| Compound | Symmetry | Method | Remark | Result | lab value |
|---|---|---|---|---|---|
| CsCuBr2Cl | I4/mmm, No. 139 | r2SCAN+rVV10 | - | density-of-states mass of conduction electrons 1.9 m₀; effective density of states in the conduction band at 300 K 6.5e+19 cm⁻³; CB1–CB2 separation 4.03 eV; effective mass of a hole (m*h) 0.32 m₀; hole density-of-states effective mass 1.6 m₀; VB effective density of states at 300 K 5.3e+19 cm⁻³ | - |
| C6H11NO2 | P-1 | r2SCAN+rVV10 | - | E_hull 87 meV atom⁻¹; cohesive energy Ec 4.50 eV per atom; density ρ 1.43 g/cm3 | - |
| ZrNiPdAl5 | I4mm, No. 107 | r²SCAN | - | EFG tensor eigenvalue Vzz for Zr -2.44 ×10²¹ V/m²; electric field gradient asymmetry η at the zirconium nucleus 0.00; magnitude of the Zr quadrupole coupling constant 10.4 MHz; highest pure quadrupole resonance frequency of zirconium 3.11 MHz; EFG tensor eigenvalue Vzz for Ni -1.10 ×10²¹ V/m²; electric field gradient asymmetry η at the nickel nucleus 0.00 | - |
| K2Se2O7 | C2/c, No. 15 | r²SCAN | - | mh* (∥ b) 13 m₀; hole effective mass along the c axis 18 m₀ | - |
| LaTmS3 | P2_1/m, No. 11 | HSE06 | 4f levels left out | theoretical bandgap 1.5 eV | LaTmS3 (Pnma): band gap = 1.6 eV (diffuse reflectance) |
| Tl4Dy3ErS8 | R-3m, No. 166 | r2SCAN+rVV10 | - | density-of-states mass of conduction electrons 1.8 m₀; effective density of states in the conduction band at 300 K 6.3e+19 cm⁻³; CB1–CB2 separation 0.00 eV; effective mass of a hole (m*h) 0.36 m₀; hole density-of-states effective mass 0.40 m₀; VB effective density of states at 300 K 6.4e+18 cm⁻³ | - |
| Nd2O2Se | P-3m1, No. 164 | r²SCAN | - | average electron effective mass 0.63 m₀ | - |
| Y4SnN3 | P6_3/mmc, No. 194 | r²SCAN | - | DOS at EF 0.16 per eV per atom | - |
| C13H13BrCuN2O2 | P-1, No. 2 | HSE06 | - | largest sphere-integrated Cu moment magnitude 0.69 μB | - |
| Co2MnSi | P4/mmm | r²SCAN | - | net magnetization 1.33 T; degree of spin polarisation at the Fermi energy 100 % | Co2MnSi (full Heusler, Fm-3m): saturation magnetisation = 1.27 T |
| RuZn13 | C2/m | r²SCAN | - | nearest-neighbour spacing d(Zn–Zn) 2.51 Å; nearest-neighbour bond length d(Ru–Zn) 2.54 Å | - |
| TlEuI3 | Cmcm, No. 63 | r2SCAN+rVV10 | - | density-of-states mass of conduction electrons 0.34 m₀; effective density of states in the conduction band at 300 K 5e+18 cm⁻³; energy difference from the first conduction band to the next with the same spin 0.23 eV; absolute energy difference between the majority- and minority-spin conduction band edges 0.28 eV; effective mass of a hole (m*h) 34 m₀; hole density-of-states effective mass 23 m₀ | - |